Computed values

compound, space group, case, method, remark, result, experiment
3R-TaS2, R3m, -, SCAN, -, density of states within about 0.2 eV of the Fermi level 0.706 states/eV per atom; mean Fermi velocity 2.855 10⁵ m/s, -
Ti2SSe3, -, "sheet, +0.75% uniaxial strain in its plane, at right angles to a shortest lattice vector", DFT-LDA, -, "energy relative to the unstrained cell 0.174 meV/atom; uniaxial stress, positive in tension 0.514 N/m", -
NaAgCl2, R-3m, -, HSE06@PBE, -, calculated band gap 4.05 eV, -
L10 FePt, P4/mmm, -, DFT (PBEsol), without LO-TO splitting, highest zone-center phonon frequency 239 cm-1, -
Ca2MgH4Sb2O10, P-1, -, DFT (PBEsol), -, volume 11.4 Å³/atom, -
CoPd, R-3m, -1.5% biaxial strain in the (10-10) plane, DFT (PBEsol), -, "density of states within about 0.2 eV of the Fermi level 1.086 states/eV per atom; mean Fermi velocity 3.567 10⁵ m/s; spin polarisation near the Fermi level -74.55 %; largest spin moment on one atom 1.968 μB; energy relative to the unstrained cell 6.881 meV/atom; mean in-plane stress, positive in tension -5.872 GPa", "unstrained Co0.5Pd0.5 (alloy, Fm-3m): ordered moment = 1.97 μB (for Co, magnetic diffuse neutron scattering)"
Cd2Mg6S5Se3, P3m1, -1.5% biaxial strain in the (0001) plane, PBE0@PBE, -, calculated band gap 2.96 eV, -
Ga2AlN3, P3m1, -, DFT-LDA, -, volume 11.1 Å³/atom, -
ZrWN2, P-6, -, r2SCAN meta-GGA, -, lattice constant a 5.273 Å; lattice constant c 5.863 Å; density 10.69 g/cm³; mean distance to the nearest neighbour 2.101 Å; shortest distance from Zr to its first shell of neighbours 2.130 Å; longest distance from Zr to its first shell of neighbours 2.256 Å, -
RuCoSi4, P4/mmm, -, DFT (PBEsol), -, density of states within about 0.2 eV of the Fermi level 0.419 states/eV per atom, -
Mn6RuPtN2, P4/mmm, +1.5% biaxial strain in the (001) plane, DFT (PBEsol), doubtful, lattice constant a 3.839 Å; lattice constant c 7.599 Å; density 9.692 g/cm³; mean distance to the nearest neighbour 2.060 Å; shortest distance from Mn to its first shell of neighbours 1.892 Å; longest distance from Mn to its first shell of neighbours 1.925 Å, -
Ga3B2P5, R3m, -, PET-OMAD-S (machine-learned potential), without LO-TO splitting, highest zone-center phonon frequency 713 cm-1, -
PZO, Pnma, -, DFT (PBE), doubtful: it includes the strain energy of another functional's geometry, formation energy -2.49 eV/atom, -
ZrTiO4, Cmmm, +2% uniaxial strain along [100], PET-OMat-S (machine-learned potential), -, "energy relative to the unstrained cell 4.745 meV/atom; uniaxial stress, positive in tension 6.357 GPa", -
LaY4N5, R-3m, -, DFT (PBE), doubtful: the gap is so narrow that the bands may be inverted, hole mass (harmonic mean over directions) 0.421 m_e, -
ScB2N3, Fmm2, -, DFT-LDA, -, calculated band gap 0.25 eV, -
RuMoN2, P-3m1, -, DFT (PBEsol), -, bulk modulus 365 GPa, -
HfSn2SiO8, Cmmm, +3% biaxial strain in the (001) plane, DFT (PBEsol), -, longest distance from Sn to its first shell of neighbours 2.149 Å; strain normal to the (001) plane -1.663 %, -
Ga3PAs2, Cm, +1.2% uniaxial strain along [001], DFT (PBE), -, volume 22.9 Å³/atom, -
TaNbO5, Pm, -1.5% biaxial strain in the (001) plane, DFT (PBEsol), doubtful, hole mass (harmonic mean over directions) 2.155 m_e, -
copper monosulfide, P42/mmc, -, DFT (PBEsol), -, density of states within about 0.2 eV of the Fermi level 0.393 states/eV per atom; mean Fermi velocity 6.236 10⁵ m/s, -
CoCrF4, Cmmm, -, DFT (PBE), -, formation energy -2.01 eV/atom, -
AuCuGa2O4, P-6m2, at 3 GPa, DFT (PBEsol), -, lattice constant a 2.966 Å; lattice constant c 11.83 Å; density 8.549 g/cm³; mean distance to the nearest neighbour 1.938 Å; shortest distance from Ga to its first shell of neighbours 1.982 Å; longest distance from Ga to its first shell of neighbours 1.988 Å, -
Sn3Si2, Cm, -, DFT (PBEsol), -, formation energy 0.10 eV/atom, -
CdS, P3221, -, PET-MAD-S 1.6+D3(BJ) (machine-learned potential), doubtful: the cell is unstable against strain in DFT, shear modulus (Hill average) 38.75 GPa; Young's modulus (Hill average) 100.7 GPa; Poisson's ratio (Hill average) 0.300; longitudinal speed of sound in a polycrystal 4.734 km/s; transverse speed of sound in a polycrystal 2.532 km/s; elastic Debye temperature 311.0 K, "CdS (P63mc): shear modulus = 15 GPa, Young's modulus = 41 GPa (polycrystal, 298 K), longitudinal speed of sound = 4.5 km/s (single crystal, 300 K, piezoelectrically active mode), Debye temperature = 219 K; CdS (hexagonal, P63mc): Poisson's ratio = 0.38 (polycrystal, 293 K); CdS (hexagonal, class 6mm, P63mc): transverse speed of sound = 1800 m/s (piezoelectrically stiffened shear mode v4D)"
β-chromium(III) arsenate, -, -, r2SCAN meta-GGA, -, net magnetic moment 0.50 μB/atom, -
Ru3IrO8, C2/m, +1.5% biaxial strain in the (001) plane, BLYP, -, calculated band gap 0.00 eV, -
Pb2CuTeO6, I4/m, +1% biaxial strain in the (001) plane, r2SCAN meta-GGA, -, mean electron effective mass 1.38 m_e, -
CaCuZrO4, I4mm, -, DFT (PBE), doubtful, density of states within about 0.2 eV of the Fermi level 0.095 states/eV per atom, -
Fe3Co2Pd, Cmmm, -, rSCAN, -, net magnetic moment 2.19 μB/atom, -
PtFe2, P-3m1, -, DFT (PBEsol), -, net magnetic moment 1.94 μB/atom, -
monoclinic InGaO3, C2/m, -, DFT (PBE), -, calculated band gap 1.23 eV, "band gap = 3.3 eV (β-Ga2O3 type, approximate)"